Computed values

Calculations on BBaLiS₃ in P2₁/c, no. 14 with DFT (r2SCAN) yield a cell volume per atom of 21.6 A^3/atom. Experimentally, it has a volume of 21.44 Å³/atom (diffraction). With r2SCAN with spin–orbit coupling, we obtain for holes in HgC₁₂N₆H₈Br₂ in P-1, no. 2 (remark: The undoped crystal's own electrons and holes change the coefficient by 10 μV/K or more up to 10¹⁸ per cm³ at 900 K, and the second set's often at heavier doping and lower temperature too. Those values hang on the gap, and on giving electrons and holes the same relaxation time. r2SCAN usually makes a gap too narrow. HSE06 gives these bands a gap of 2.51 eV) a Seebeck coefficient (1e+18 cm⁻³ doping, 600 K) of 713 uV/K, a Seebeck coefficient (1e+19 cm⁻³ doping, 600 K) of 514 uV/K, a Seebeck coefficient (1e+20 cm⁻³ doping, 600 K) of 316 uV/K and a Seebeck coefficient (1e+21 cm⁻³ doping, 600 K) of 118 uV/K. With r2SCAN with spin–orbit coupling, we obtain for electrons in alpha-CN₂Sr a Seebeck coefficient (1e+18 cm⁻³ doping, 300 K) of -443 uV/K, a Seebeck coefficient (1e+19 cm⁻³ doping, 300 K) of -249 uV/K, a Seebeck coefficient (1e+20 cm⁻³ doping, 300 K) of -90 uV/K and a Seebeck coefficient (1e+21 cm⁻³ doping, 300 K) of -21 uV/K. With HSE06 with spin–orbit coupling, we obtain for electrons in O₂Si in Cc, no. 9 a (S²σ/τ)_max at T = 300 K of 3.1 ×10¹⁰ W/(m K² s), a (S²σ/τ)_max at T = 600 K of 8.7 ×10¹⁰ W/(m K² s) and a (S²σ/τ)_max at T = 900 K of 16 ×10¹⁰ W/(m K² s). Calculations on holes in AuSb2S2 in P21/m with r2SCAN with spin–orbit coupling (remark: The undoped crystal's own electrons and holes change the coefficient by 10 μV/K or more up to 10²¹ per cm³ at 300 K, up to 10²¹ at 600 K and up to 10²¹ at 900 K, and the second set's often at heavier doping and lower temperature too. Those values hang on the overlap, and on giving electrons and holes the same relaxation time. r2SCAN can close a real gap. HSE06 gives these bands no gap) yield a (S²σ/τ)_max at T = 300 K of 0.16 ×10¹⁰ W/(m K² s), a (S²σ/τ)_max at T = 600 K of 0.28 ×10¹⁰ W/(m K² s) and a (S²σ/τ)_max at T = 900 K of 0.44 ×10¹⁰ W/(m K² s). With DFT (r2SCAN), we obtain for Ba₅ClO₁₅Os₃ in P6₃cm, no. 185 (300 K) a lattice thermal conductivity along the a axis of 0.81 W m-1 K-1, a b-axis lattice thermal conductivity of 0.81 W m-1 K-1 and a LTC along the c-axis of 1.0 W m-1 K-1. Calculations on aravaipaite (Pb₃AlF₉·H₂O) in P-1, no. 2 with DFT (r2SCAN) yield a phonon cut-off frequency ν_max of 3517 cm^-1, a frequency of the uppermost LO branch as q → 0 of 3509 cm^-1, a phonon band centre of 425 cm^-1, an equivalent Debye temperature for the first phonon frequency moment of 815 K, a width of the largest phonon bandgap of 1764 cm^-1 and an E_ZPE of 79.0 meV per atom. With DFT (r2SCAN), we obtain for AgAuIn₂O₄ in P-6m2, no. 187 a calculated band gap with SOC of 0.00 eV. With r2SCAN with spin–orbit coupling, we obtain for electrons in Li₄O₅U in I4/m, no. 87 (remark: The electrons are so heavy that they may hop rather than move in bands, which the calculation assumes) a Seebeck coefficient (1e+18 cm⁻³ doping, 900 K) of -855 uV/K, a Seebeck coefficient (1e+19 cm⁻³ doping, 900 K) of -662 uV/K, a Seebeck coefficient (1e+20 cm⁻³ doping, 900 K) of -464 uV/K and a Seebeck coefficient (1e+21 cm⁻³ doping, 900 K) of -262 uV/K. Calculations on holes in CaMg(AsO4)F in C2/c with HSE06 with spin–orbit coupling (remark: The holes are so heavy that they may hop rather than move in bands, which the calculation assumes) yield a (S²σ/τ)_max at T = 300 K of 13 ×10¹⁰ W/(m K² s), a (S²σ/τ)_max at T = 600 K of 21 ×10¹⁰ W/(m K² s) and a (S²σ/τ)_max at T = 900 K of 22 ×10¹⁰ W/(m K² s). Calculations on wurtzite BeO in P6₃mc, no. 186 with DFT (r2SCAN) yield a phonon cut-off frequency ν_max of 1112 cm^-1, a frequency of the uppermost LO branch as q → 0 of 1112 cm^-1, a phonon band centre of 630 cm^-1, an equivalent Debye temperature for the first phonon frequency moment of 1209 K, a width of the largest phonon bandgap of 51 cm^-1 and an E_ZPE of 117.2 meV per atom. Experiment gives it a zone-centre LO phonon of 1095 cm⁻¹ (wurtzite (bromellite), A1) and a Debye temperature of 1173 K (approximate). With r2SCAN+U, we obtain for monoclinic BiCrO₃ (remark: without LO-TO splitting) a top zone-centre optical mode of 692 cm^-1.